First-principles data

With r2SCANh, we obtain for Cu2InGaTe4 in I-42m a calculated bandgap of 0.85 eV. In experiments on Cu2InGaTe4 (alloy, I-42d), the band gap is 1.27 eV (film, optical absorption).

With DFT (LDA), we obtain for AgNi2Ga in P4/mmm a formation energy from the elements of -0.16 eV per atom.

Calculations on Ba4Pt2ZnCuSb4 in Imm2 with MACE-MPA-0 (machine-learned potential) yield a compression modulus of 44 GPa.

Calculations on Au3Zn in Pm-3m with DFT-HSE06 yield a compression modulus of 138 GPa.

Calculations on In3Al2NAs4 in R3m with DFT-r2SCAN yield a D_calc of 5.043 g/cm3, a mean NN distance of 2.410 Å, a length of lattice vector a of 4.038 Å, a unit cell dimension c of 49.82 Å and a mean bond length between the N site and its 4 nearest neighbours of 2.335 Å.

With HISS+SOC, we obtain for ZnIn2SnAs4 in I-42m a calculated direct band gap of 0.673 eV.

With DFT-r2SCAN, we obtain for CsCl-type AuMg (ε_biax = +0.75% in the (001) plane) (remark: without LO-TO splitting) a highest-frequency Γ mode without LO–TO splitting of 199 cm-1.

With DFT (LDA), we obtain for CoSn2 in I4/mcm a cell volume per atom of 17.3 Å³/atom. In the lab, it shows a volume of 18.42 Å³/atom (diffraction).

With OFR2, we obtain for face-centered cubic Au (-3% uniaxial deformation along [001]) (remark: doubtful: the k-mesh, or the interpolation on it, may be too coarse) an energy relative to the unstrained structure of -0.237 meV atom⁻¹ and a longitudinal stress in uniaxial tension (+) or compression (−) of -0.557 GPa.

With PET-OMat-S+D3(BJ) (machine-learned potential), we obtain for GeTe2 in Fdd2 (-1.5% biaxial strain in the (001) plane) (remark: without LO-TO splitting) a highest-frequency Γ mode without LO–TO splitting of 250 cm-1.

With DFT-r2SCAN, we obtain for HfSnGe2O8 in C2/m a length of lattice vector a of 9.231 Å, a b lattice parameter of 6.094 Å, a unit cell dimension c of 4.616 Å, a D_calc of 7.298 g/cm3, a mean NN distance of 1.925 Å and an interaxial angle β in the conventional cell of 90.97 °.

Calculations on KSiH3 in P2_1/m with DFT-PBEsol yield a direction-averaged hole mass m_h (harmonic mean) of 1.862 m_0, an isotropic shear modulus μ (Hill approximation) of 9.22 GPa, a VRH-averaged elastic modulus E of 22.67 GPa, an isotropic Poisson ratio (VRH) of 0.230 and a v_L (polycrystal) of 4.139 km s⁻¹.